Calculated properties

## Sm4GaSbS9 [Aea2], on the r2SCAN structure
CAM-B3LYP results
remark: 4f levels left out
computed band gap Eg: 5.89 eV
measured: band gap = 2.23 eV (orthorhombic)

## Cs2AgInCl6 double perovskite [Fm-3m]
revPBE results
computed band gap Eg: 1.28 eV

## cubic europium difluoride
optB88-vdW results
computed band gap Eg: 0.00 eV

## orthorhombic Ag2SO4 [Fddd]
r2SCANh results
computed band gap Eg: 2.69 eV
measured: optical gap = 3.86 eV (at room temperature, by diffuse reflectance, on a polycrystalline sample)

## Li2CdGeS4 [Pmn21]
HSE06+D3 results
computed band gap Eg: 3.63 eV
measured: band gap = 3.1 eV

## CsInCl3 [I4/m], lattice parameters and atomic positions from r2SCAN+rVV10
HSE06 results
computed band gap Eg: 2.57 eV
measured: optical gap = 2.9 eV (charge-ordered distorted double perovskite, 300 K, optical absorbance in diamond anvil cell)

## alpha-copper indium diselenide
HSE06+D3 results
computed band gap Eg: 0.93 eV
measured: band gap = 1.04 eV (298 K)

## KZn4(BO3)3 [P2/c]
revPBE results
computed band gap Eg: 2.88 eV

## silver iodate [Pca21], lattice parameters and atomic positions from r2SCAN+rVV10
HSE06 results
computed band gap Eg: 3.83 eV
measured: band gap = 3.4 eV (approximate value)

## chalcopyrite TlCuSe2
rev-vdW-DF2 results
computed band gap Eg: 0.00 eV

## Tl2Hg3S4 [C2/c], lattice parameters and atomic positions from r2SCAN+rVV10
CAM-B3LYP results
computed band gap Eg: 4.93 eV
measured: optical gap = 2.05 eV (at an unstated temperature)

## chalcopyrite silver aluminium selenide
r2SCANh results
computed band gap Eg: 2.41 eV
measured: band gap = 2.55 eV (chalcopyrite)

## Ba2B10O17 [P-1]
RPBE results
remark: it relaxed far from the starting structure
computed band gap Eg: 5.72 eV

## δ-erbium sesquisulfide, using the r²SCAN-relaxed structure
DD-r2SCANH results
remark: 4f levels left out
computed band gap Eg: 2.75 eV
measured: band gap = 2.58 eV (monoclinic, single crystal)

## KAsSe2 [Cc]
vdW-DF2 results
computed band gap Eg: 1.23 eV

## pyrite-type nickel disulfide [Pa-3], using the r²SCAN-relaxed structure
G0W0@r2SCAN+U with spin-orbit coupling results
computed band gap Eg: 2.40 eV
measured: band gap = 0.3 eV (vaesite, 300 K, approximate value)

## gray arsenic
SCAN results
computed band gap Eg: 0.00 eV
measured: As (grey amorphous): band gap = 1.2 eV (300 K)

## iridium diselenide [Pnma]
revPBE results
computed band gap Eg: 0.00 eV
measured: optical gap = 1.0 eV (298 K, approximate)

## Cd2SiO4 [Fddd]
r2SCANh results
computed band gap Eg: 3.05 eV

## layered LiCoO2 [R-3m], on the r2SCAN+U structure
evGW0 results
computed band gap Eg: 3.41 eV

## BaIn2O4 [P21/c]
revPBE results
computed band gap Eg: 1.25 eV
measured: band gap = 2.8 eV (monoclinic, powder, diffuse reflectance)

## AsSeI [P21/c]
HSE06 results
remark: it relaxed far from the starting structure
computed band gap Eg: 2.55 eV

## B4 zinc(II) oxide, using the r²SCAN-relaxed structure
r2SCAN's gap plus its shift to 300 K, by r2SCAN's harmonic phonons, and in part a learned potential's expansion of a structure that it relaxed and DFT didn't results
computed band gap Eg: 0.94 eV
measured: band gap = 3.3 eV (hexagonal)

## tetragonal magnesium fluoride
r2SCAN+D3 results
computed band gap Eg: 8.14 eV
measured: band gap = 12.4 eV (reflectance)